First-principles data

PET-OMat-S (machine-learned potential) predicts that NiAs-type IrSn (at 1.5 GPa) has a volume per atom of 19.7 Å³/atom. Measurements on IrSn (P63/mmc) at ambient pressure find a volume of 19.05 Å³/atom (diffraction).